DFT results

We ran DFT-r2SCAN on MnPSe3 [R-3] and found that its E_f is -0.5 eV per atom.
We ran B3LYP on zinc blende gallium(III) phosphide and found that its highest zone-center phonon frequency with LO-TO splitting is 390 cm-1 and its longitudinal optical phonon frequency at the Γ point is 390 cm-1. Experiment gives GaP (F-43m) a zone-centre LO phonon of 401.9 cm⁻¹ (zincblende, 300 K, infrared reflection or Raman).
When Y3Sc2Al3O12 garnet is calculated with PBE+D3, the V/N is 12 Å³ per atom. Measurements on it find a volume of 11.55 Å³/atom (diffraction).
When chromium(III) oxychloride [Pmmn] is calculated with DFT-r2SCAN, the unit cell dimension b is 3.862 Å and the unit-cell parameter c is 8.004 Å. In the lab, CrOCl (Pmmn) shows b = 3.864 Å (on the paper's own axes).
We ran DFT-HSE06 on La10OSe14 [I41/acd] (r2SCAN+rVV10 optimized structure) and found that its theoretical band gap is 2.3 eV.
We ran DFT-r2SCAN on half-Heusler CoSbZr and found that its bulk elastic modulus is 146 GPa. When it is measured, the bulk modulus is 135 GPa.
When rutile chromium dioxide is calculated with AM05, the Cr spin magnetic moment m_s is 1.71 Bohr magnetons.
We ran MS2 on rock salt zirconium monocarbide and found that its E_f is -0.9 eV per atom. Measurements on it find a formation enthalpy of -1.047 eV/atom (cubic, NaCl-type).
We ran LC-ωPBE on CuNb3O8 [P21/c] (based on the r2SCAN crystal structure) and found that its theoretical band gap is 6.6 eV. Experiment gives it a band gap of 1.3 eV (300 K).
When Fe2BP3O12 [P63/m] is calculated with BLYP, the Fe spin magnetic moment m_s is 3.77 Bohr magnetons.
When rock salt tin monotelluride [Fm-3m] (r2SCAN+rVV10 optimized structure) is calculated with GLLB-SC, the theoretical band gap is 0.1 eV. Measurements on it find a band gap of 0.18 eV.
We ran MACE-MPA-0 (a learned potential that was trained on PBE), at its own relaxed structure and not DFT's on HoRh2 [Fd-3m] and found that its E_f is -0.8 eV per atom.
When rock salt palladium hydride is calculated with DFT-r2SCAN, the isotropic shear modulus is 37.9 GPa, the isotropic Young's modulus is 107 GPa, the polycrystalline Poisson's ratio ν is 0.405, the c11 is 211 GPa, the c12 is 176 GPa and the c13 is 176 GPa.
We ran PBE0 on BaFe2Se3 [Pnma] (remark: in its own antiferromagnetic order) and found that its net magnetic moment μ is 0.0 μB per atom.
When α-Fe2O3 [R-3c] is calculated with BLYP, the V/N is 10 Å³ per atom. Measurements on it find a volume of 10.06 Å³/atom (diffraction).
When Cu3Au-type PbPd3 is calculated with PBE0, the V/N is 17 Å³ per atom. Experiment gives PbPd3 (Pm-3m) a volume of 16.16 Å³/atom (diffraction).
When LiO4Ti2 spinel is calculated with vdW-DF-cx, the E_f is -3.0 eV per atom.
When B11 AgZr [P4/nmm] is calculated with OFR2, the V/N is 20 Å³ per atom. Experiment gives AgZr (P4/nmm) a volume of 19.85 Å³/atom (diffraction).
We ran BEEF-vdW on AsK3S11Ta2 [Cc] and found that its V/N is 27 Å³ per atom. In the lab, it shows a volume of 24.22 Å³/atom (100 K, diffraction).
We ran DFT-r2SCAN on spinel disodium tungstate and found that its lattice constant a is 9.114 Å. Measurements on it find a = 9.13 Å (298 K, time-of-flight neutron powder diffraction).
We ran revPBE on rutile manganese difluoride [P42/mnm] and found that its lattice constant a is 5.009 Å and its unit-cell parameter c is 3.352 Å. As measured, it has a = 4.87, c = 3.31 Å (tetragonal).
We ran B3LYP on FeBr2 [P-3m1] (remark: it relaxed far from the starting structure) and found that its lattice constant a is 3.871 Å and its unit-cell parameter c is 8.950 Å. Measurements on it find a = 3.74, c = 6.17 Å (CdI2 type).
When β-Ag8Se6Sn is calculated with revPBE (remark: it relaxed far from the starting structure), the lattice constant a is 8.106 Å, the unit cell dimension b is 8.087 Å and the unit-cell parameter c is 11.574 Å. When it is measured, a = 11.07 Å (β', 298 K, on the paper's own axes).
We ran MS2 on cubic GaSe8V4 and found that its lattice constant a is 10.155 Å. As measured, it has a = 10.135 Å (diffraction).
When Pd3P2S8 [P-3m1] (on the r2SCAN+rVV10 structure) is calculated with CAM-B3LYP, the theoretical band gap is 5.5 eV. Measurements on Pd3P2S8 (P-3m1) find a band gap of 2.12 eV.
When rock salt rubidium fluoride [Fm-3m] is calculated with r2SCANh, the highest zone-center phonon frequency with LO-TO splitting is 276 cm-1 and the longitudinal optical phonon frequency at the Γ point is 276 cm-1. Experimentally, it has a zone-centre LO phonon of 286 cm⁻¹ (infrared reflectivity oscillator fit).
We ran AM05 on AlB2-type vanadium diboride [P6/mmm] and found that its isotropic shear modulus is 262 GPa, its isotropic Young's modulus is 610 GPa, its polycrystalline Poisson's ratio ν is 0.165, its c11 is 720 GPa, its c12 is 126 GPa and its c13 is 137 GPa. Measurements on it find a Young's modulus of 510 GPa.
When eitelite C2MgNa2O6 is calculated with PBEsol, at 300 K with vibrations, on the crystal relaxed again in that, the V/N is 11 Å³ per atom. Measurements on C2MgNa2O6 (R-3) find a volume of 10.54 Å³/atom (diffraction).
We ran DFT-PBE on NdB4 [P4/mbm] and found that its lattice constant a is 7.233 Å and its unit-cell parameter c is 4.119 Å. As measured, it has a = 7.22, c = 4.103 Å (295 K, powder XRD).
We ran HSE06+D3 on delafossite copper(I) aluminate [R-3m] (remark: of the electrons alone, at long wavelengths) and found that its refractive index (RI) is 2.15 and its birefringence Δn is 0.279.
When rock-salt PbSe [Fm-3m] is calculated with revPBE (remark: too near zero to be told from an imaginary frequency), the zone-center transverse-optic mode frequency ω_TO is 6.59 cm-1. As measured, it has a zone-centre TO phonon of 5.4 meV, or 43.6 cm⁻¹ (far-infrared reflection).
When γ′-trinickel aluminide [Pm-3m] is calculated with vdW-DF2, the V/N is 12 Å³ per atom.